{"formula": "AlNaO₆Sn₂", "sg": "R3", "xc": "PBEsol+D3", "remark": "doubtful: it includes the strain energy of another functional's geometry", "formation energy [eV/atom]": -2.12}
{"formula": "ZrTi2S2Se4", "sg": "C2/m", "xc": "rVV10", "formation energy [eV/atom]": -1.27}
{"formula": "BaSi", "sg": "Pnma", "xc": "GGA-PBEsol", "formation energy [eV/atom]": -0.49, "experimental value": "BaSi (Cmcm): formation enthalpy = -100.2 kJ/mol (powder, Knudsen effusion vapour pressures)"}
{"formula": "GaH₃", "sg": "Immm", "xc": "r2SCAN+D3(BJ)", "formation energy [eV/atom]": 0.29}